First-principles data

Q: What does r²SCAN+rVV10 give for TlBiSe2 (R-3m)?
A: The bulk modulus K is 43 GPa.
Experiment gives it a bulk modulus of 35.1 GPa (powder, equation of state under pressure).